Calculated properties

monoclinic Sc6Se2Te7 (space group C2/m) / PET-OMat-S+D3(BJ) (machine-learned potential) / average volume per atom: 27.7 Å3/atom
tetragonal CoCuAl2 (space group P4/mmm), at 5 GPa / DFT-PBE / average volume per atom: 12.1 Å3/atom
tetragonal Sc5In2N7 (space group I4/mmm), under biaxial strain of -1% in the (110) plane / MACE-MPA-0 (machine-learned potential) / average volume per atom: 11.8 Å3/atom
orthorhombic LaAlO3 (space group Imma), +2% strain applied along the [001] axis / DFT-PBEsol / average volume per atom: 10.9 Å3/atom; vs observed: unstrained LaAlO3 (Pm-3m): volume 11.11 Å³/atom (diffraction)
hexagonal SiC (space group P63/mmc) / DFT-PBE / average volume per atom: 8.5 Å3/atom; vs observed: SiC (24-layer polytype, R3m): volume 10.37 Å³/atom (diffraction)
monoclinic MgZn2O3 (space group Cm), -1% strain applied along the [010] axis / DFT-PBE / average volume per atom: 12.3 Å3/atom
rhombohedral Al3Nb3N8 (space group R-3m) / DFT-PBE / average volume per atom: 11.0 Å3/atom
cubic K3Bi (space group Fm-3m), -1% uniaxial strain along [110] / SevenNet-l3i5+D3(BJ) (machine-learned potential) / average volume per atom: 38.8 Å3/atom; vs observed: unstrained K3Bi (P63/mmc): volume 45.17 Å³/atom (diffraction)